Computed values

[MACE-MPA-0 (machine-learned potential)] tetragonal Hf₂ZrTiO₈ (space group #121), biaxial ε∥ = +1%, (001) plane: V/N = 11.4 Å^3/atom
[DFT (PBE)] ZrTi2Cr2N5 (space group R3m), +2% uniaxial strain along [0001]: V/N = 9.9 Å^3/atom
[DFT (LDA)] monoclinic InTaAs₂I₂ (space group #6), 1 GPa: V/N = 25.4 Å^3/atom
[PW91] orthorhombic potassium metatantalate (space group #63): V/N = 20.3 Å^3/atom; vs lab value: KTaO3 (Pm-3m): volume 12.69 Å³/atom (298 K, diffraction)